First-principles data

At the vdW-DF-cx level, gamma-Ge3N4 [Fd-3m] shows a computed band gap of 2.1 eV. At the revPBE+D3 level, hexagonal LaBr3 shows a computed band gap of 3.1 eV. In the lab, it shows a band gap of 5.9 eV. At the evGW0 level, orthorhombic PdSe2 (at the r²SCAN equilibrium geometry) shows a computed band gap of 0.9 eV. Measurements on it find a band gap of 0.5 eV (layered pentagonal, optical transmission and reflection). At the r2SCANh level, V4O7 (vanadium oxide) [No. 2] (geometry optimized at the r²SCAN+U level) shows a computed band gap of 0.9 eV. Experimentally, it has a band gap of 0.15 eV. At the mTASK level, Cs2Hg6S7 (cesium mercury sulfide) [No. 102] (lattice parameters and atomic positions from r2SCAN+rVV10) shows a computed band gap of 1.6 eV. Experiment gives it a band gap of 1.61 eV. At the HSE06 level, alpha-AlO(OH) shows a computed band gap of 7.7 eV. According to PBEsol, Cs2MgSn3Se8 (cesium magnesium tin selenide) [No. 19] has a computed band gap of 1.2 eV. As measured, it has a band gap of 1.92 eV (orthorhombic). According to HSE06, double perovskite La2MgTiO6 (at the r²SCAN equilibrium geometry) has a computed band gap of 4.9 eV. According to rVV10, Na2Ti3O7 (sodium titanium oxide) [No. 11] has a computed band gap of 3.0 eV. Measurements on it find an optical gap of 3.7 eV (pristine, undoped, UV-vis diffuse reflectance). At the HSE06+D3 level, CaGa2O4 (calcium gallium oxide) [No. 33] shows a computed band gap of 5.0 eV. According to vdW-DF3-opt2, K2Hg(CN)4 [No. 227] has a computed band gap of 5.8 eV. At the LAK level, SrHfO3 [Pnma] (on the r2SCAN structure) shows a computed band gap of 5.0 eV. Experiment gives SrHfO3 (Pnma) a band gap of 6.1 eV (film, spectroscopic ellipsometry). At the QSGW level, trigonal SbI3 (lattice parameters and atomic positions from r2SCAN+rVV10) shows a computed band gap of 3.3 eV. Experiment gives SbI3 (R-3) a band gap of 2.3 eV. At the r2SCAN level, La3CuO2S3 [No. 62] shows a computed band gap of 1.2 eV. At the r2SCANh level, Ba6Al4(B6O13)(B6O14)(BO3)2 [No. 2] shows a computed band gap of 6.0 eV. According to HSE06, alpha-B6O has a computed band gap of 2.8 eV. At the B3LYP level, vacancy-ordered double perovskite Cs2TeBr6 [Fm-3m] (on the r2SCAN+rVV10 structure) shows a computed band gap of 2.9 eV. In the lab, it shows an optical gap of 2.2 eV (optical). According to BEEF-vdW, SrO2 (strontium oxide) [No. 139] has a computed band gap of 3.1 eV. At the CAM-B3LYP level, orthorhombic LiGaS2 (at the r²SCAN equilibrium geometry) shows a computed band gap of 7.0 eV. Experiment gives LiGaS2 (Pna21) a band gap of 4.15 eV. According to LDA, Cu2ZnGeSe4 [No. 82] has a computed band gap of 0.0 eV. In experiments on it, the band gap is 1.38 eV (powder, diffuse reflectance). At the B3LYP level, Ba3Dy2P4S16 [Pbcn] (on the r2SCAN structure) (remark: 4f levels left out) shows a computed band gap of 3.8 eV. At the HSE06 level, LaSbS2Br2 [P21/c] shows a computed band gap of 3.2 eV. According to HSE06, γ-Si3N4 [Fd-3m] has a computed band gap of 4.8 eV. In the lab, it shows a band gap of 4.8 eV (cubic spinel, powder, soft X-ray absorption and emission spectroscopy). At the HSE06 level, paraelectric SbSI [No. 62] (lattice parameters and atomic positions from r2SCAN+rVV10) shows a computed band gap of 2.3 eV. When it is measured, the optical gap is 1.95 eV (paraelectric, 300 K, optical absorption edge).